## SnGa2Rh2 [P-3m1, no. 164]
r2SCAN meta-GGA results
average volume per atom: 16.9 Å³/atom

## wurtzite mercuric telluride
PET-OMat-S+D3(BJ) (machine-learned potential) results
average volume per atom: 35.2 Å³/atom
lab value: HgTe (F-43m): volume = 34.01 Å³/atom (diffraction)

## thiourea phase I (CH4N2S), at 2 GPa
rVV10 results
average volume per atom: 9.5 Å³/atom

## Ru8Mo [I4/mmm, no. 139]
SevenNet-0 (machine-learned potential) results
average volume per atom: 14.2 Å³/atom

## AlGa2Sb3 [Cm, no. 8]
PET-OMat-S+D3(BJ) (machine-learned potential) results
average volume per atom: 28.9 Å³/atom

## Pt2Sn2TiSe10 [P3m1, no. 156], ε_[1-100] = +1.2%, uniaxial
r²SCAN+rVV10 results
average volume per atom: 23.5 Å³/atom

## CoTi3Hf3SeS [P-6, no. 174], (0001) plane strained biaxially by +0.8%
HSE06 hybrid DFT results
average volume per atom: 16.4 Å³/atom

## BiMgKI6 [P312, no. 149]
HSE06 hybrid DFT results
average volume per atom: 45.3 Å³/atom